First-principles data

Q: What does MACE-MPA-0 (machine-learned potential) give for Zr$_{2}$HfGeO$_{8}$ (I-4, tetragonal)?
A: The volume is 11 Å³ per atom.

Task: estimate the PET-OMAD-S (machine-learned potential) result for In$_{2}$Y$_{3}$BN$_{6}$ (P4mm, tetragonal).
Answer: volume 13 Å³ per atom

Task: estimate the DFT (PBE) result for CdPbH4 (P4/mmm) (under 4 GPa).
Answer: volume 12 Å³ per atom

Q: What does SevenNet-0+D3(BJ) (machine-learned potential) give for BaSrTi2O6 (Amm2)?
A: The volume is 13 Å³ per atom.

Q: What does PET-MAD-S 1.6 (machine-learned potential) give for ordered GeS$_{0.8}$Se$_{0.2}$ (Immm, orthorhombic)?
A: The volume is 20 Å³ per atom.

Q: What does DFT (PBEsol) give for Bi$_{2}$Pd$_{4}$ZrCa (R-3m, rhombohedral) (under biaxial strain of +1.5% in the (0001) plane)?
A: The volume is 20 Å³ per atom.

Q: What does MACE-MPA-0 (machine-learned potential) give for ordered PdGe$_{0.25}$Si$_{0.75}$ (Pm, monoclinic) (uniaxial strain ε = +2% along [100])?
A: The volume is 15 Å³ per atom.

Task: estimate the DFT (PBE) result for SnBi2Te4 (I-4m2).
Answer: volume 36 Å³ per atom

Task: estimate the vdW-DF result for γ-aluminum trihydride (uniaxial strain ε = +2% along [100]).
Answer: volume 10 Å³ per atom
As measured, unstrained AlH3 (Pnnm) has a volume of 9.52 Å³/atom (293 K, diffraction).

Q: What does SevenNet-l3i5 (machine-learned potential) give for AuBe5-type Ni$_{5}$Zr (F-43m, cubic) (under biaxial strain of +2.4% in the (111) plane)?
A: The volume is 13 Å³ per atom.

Task: estimate the MACE-MPA-0 (machine-learned potential) result for Ta$_{3}$CN$_{2}$ (Amm2, orthorhombic) (under biaxial strain of -1.5% in the (001) plane).
Answer: volume 11 Å³ per atom

Task: estimate the r2SCAN+rVV10 result for ordered Zn$_{0.5}$Cd$_{0.5}$PbO$_{2}$ (I4mm, tetragonal).
Answer: volume 17 Å³ per atom

Q: What does DFT (r2SCAN) give for AlB2-type hafnium diboride (uniaxial strain ε = +0.8% along [0001])?
A: The volume is 10 Å³ per atom.
In the lab, unstrained HfB2 (P6/mmm) shows a volume of 9.90 Å³/atom (diffraction).

Task: estimate the SevenNet-l3i5 (machine-learned potential) result for YTaO$_{4}$ (yttrium orthotantalate) (P-4m2, tetragonal) (at 2.5 GPa).
Answer: volume 11 Å³ per atom
When YTaO4 (P2/c) at ambient pressure is measured, the volume is 12.21 Å³/atom (diffraction).

Q: What does DFT (PBEsol) give for CdYRbN$_{2}$ (Ima2, orthorhombic)?
A: The volume is 24 Å³ per atom.

Q: What does SevenNet-l3i5 (machine-learned potential) give for Al$_{3}$Ga$_{2}$CuO$_{8}$ (Cm, monoclinic)?
A: The volume is 11 Å³ per atom.

Task: estimate the MACE-MPA-0 (machine-learned potential) result for MoCsO$_{3}$ (Pm-3m, cubic).
Answer: volume 14 Å³ per atom

Q: What does DFT (PBEsol) give for half-Heusler BiPtLu?
A: The volume is 24 Å³ per atom.

Q: What does DFT (r2SCAN) give for GaAlBa (P-6m2, hexagonal)?
A: The volume is 30 Å³ per atom.

Task: estimate the SevenNet-l3i5 (machine-learned potential) result for MnP-type palladium monogermanide.
Answer: volume 17 Å³ per atom
Experiment gives it a volume of 15.75 Å³/atom (diffraction).

Task: estimate the DFT (r2SCAN) result for ZnCr$_{2}$O$_{4}$ (zinc chromite) (Fd-3m, cubic) (under biaxial strain of -2.4% in the (001) plane) (remark: not the ground state).
Answer: volume 10 Å³ per atom
In the lab, unstrained ZnCr2O4 (Fd-3m) shows a volume of 10.32 Å³/atom (298 K, diffraction).

Q: What does RPBE give for BiGeSbTe4 (No. 119)?
A: The volume is 35 Å³ per atom.

Task: estimate the WC result for MnBaSb$_{2}$ (I4/mmm, tetragonal) (at 4 GPa).
Answer: volume 27 Å³ per atom
As measured, MnBaSb2 (I4/mmm) at ambient pressure has a volume of 31.22 Å³/atom (diffraction).

Q: What does DFT (LDA) give for Al$_{11}$RhTa$_{4}$ (C222, orthorhombic)?
A: The volume is 15 Å³ per atom.